DFT-LDA predicts that Ge4Si3C [Cm] (-3.6% biaxial strain in the (001) plane) has a N(E) within ~0.2 eV of EF of 0.123 states/eV per atom.
PET-OMat-S (machine-learned potential) predicts that Ti3Si3N8 [P-6] (remark: without LO-TO splitting) has a highest Γ-point phonon frequency of 931 cm⁻¹.
DFT (PBE) predicts that orthorhombic ordered Cs0.5K0.5Fe2As2 [Cmmm, orthorhombic] (ε_[100] = -0.75%, uniaxial) has a distance from Fe to its farthest first-shell neighbor of 2.343 Å and an average transverse strain of 0.200 %.
DFT (PBE) gives rhombohedral ordered Sn0.5Ge0.5 [R-3m, rhombohedral] a N(E) within ~0.2 eV of EF of 0.192 states/eV per atom and an average vF of 5.213 10⁵ m/s.
HSE06 hybrid DFT gives triclinic H12CuPbN2O6 [P-1, triclinic] a calculated energy gap of 3.02 eV.
vdW-DF-C09 predicts that orthorhombic WTiO4 [Cmmm, orthorhombic] (+2.4% shear deformation between [100] and [001]) has a calculated energy gap of 0.00 eV.
PBE+U gives NaLi2VO4 [Pmn21] an atomic volume of 12.2 Å³/atom.
DFT (PBEsol) predicts that orthorhombic YAl2N3 [Cmc21, orthorhombic] (ε_[010] = +1%, uniaxial) has a calculated energy gap of 2.22 eV.
rev-vdW-DF2 gives rhombohedral Mg4SnSe4Te [R3m, rhombohedral] an atomic volume of 23.0 Å³/atom.
rev-vdW-DF2 gives monoclinic MoReSe4 [Cm, monoclinic] (ε_[100] = -1.2%, uniaxial) a N(E) within ~0.2 eV of EF of 0.438 states/eV per atom, an elastic strain energy of 0.486 meV per atom and an applied uniaxial stress (σ > 0 for tension) of -0.537 GPa.
DFT (PBEsol) predicts that ScGaN2 [I41/amd] has a formation enthalpy of -1.11 eV per atom.
DFT (PBE) predicts that cubic Na2TiCl6 [Fm-3m, cubic] has a formation enthalpy of -1.63 eV per atom.
PET-OMAD-S (machine-learned potential) gives orthorhombic Ta2VSi6 [C222, orthorhombic] a lowest optical-branch frequency at the BZ center (negative for an imaginary mode) of 125.5 cm⁻¹.
rev-vdW-DF2 gives monoclinic ordered PtSe0.5Te1.5 [C2/m, monoclinic] a N(E) within ~0.4 eV of EF of 0.351 states/eV per atom and an E − E(Cm ordering) of -3.829 meV per atom.
DFT (PBE) gives rhombohedral AgAl7 [R-3m, rhombohedral] an atomic volume of 16.6 Å³/atom.
PET-OMat-S+D3(BJ) (machine-learned potential) gives Na2MgSe2 [Ibam] a bulk modulus K of 28 GPa.
DFT-LDA gives hexagonal AgAl3 [P-6m2, hexagonal] (remark: doubtful) a N(E) within ~0.2 eV of EF of 0.429 states/eV per atom and an average vF of 8.121 10⁵ m/s.
PET-MAD-S 1.6+D3(BJ) (machine-learned potential) gives monoclinic ZrSnS4 [P2/m, monoclinic] (at 1.5 gigapascals) (remark: without LO-TO splitting) a highest Γ-point phonon frequency of 348 cm⁻¹.
DFT (PBE) gives tetragonal TiCrCN [P4/mmm, tetragonal] (at the lattice parameters of TiHfCN) (remark: doubtful) a N(E) within ~0.2 eV of EF of 0.364 states/eV per atom and a near-EF spin polarization of 56.82 %.
GW (G0W0 from PBE) predicts that orthorhombic ordered Ge0.5Si0.5O2 [Cmmm, orthorhombic] (ε_[001] = +2%, uniaxial) has a calculated Eg (direct) of 5.114 eV.
optB86b-vdW predicts that monoclinic Al5Co2MnPtNi [Pm, monoclinic] (at the lattice parameters of Fe5Co2MnPtNi) has a N(E) within ~0.2 eV of EF of 0.389 states/eV per atom, a near-EF spin polarization of -10.54 % and a largest local magnetic moment (spin contribution) of 1.093 Bohr magnetons.
vdW-DF2 gives α-Zr [P63/mmc, hexagonal] an atomic volume of 24.6 Å³/atom. Experimentally, it has a volume of 23.28 Å³/atom (diffraction).
PET-OMat-S (machine-learned potential) gives trigonal ordered InP0.5As0.5 [P3m1, trigonal] an elastic stiffness constant C44 of 23.64 GPa, a Poisson's ratio (Hill) of 0.274, an empirical Vickers hardness estimate of 4.164 GPa, a polycrystalline longitudinal sound velocity of 4.221 km/s, a transverse acoustic velocity vT in polycrystalline form of 2.356 km/s and a Debye temperature from elastic constants of 257.1 K.
DFT (PBEsol) predicts that BiGaO3 [R-3c] has a crystallographic density Dx of 9.360 g/cm3, a mean NN distance of 2.053 Å, a lattice constant a of 5.525 Å, a unit-cell edge length c of 13.15 Å and a minimum distance from Bi to any other atom of 2.339 Å.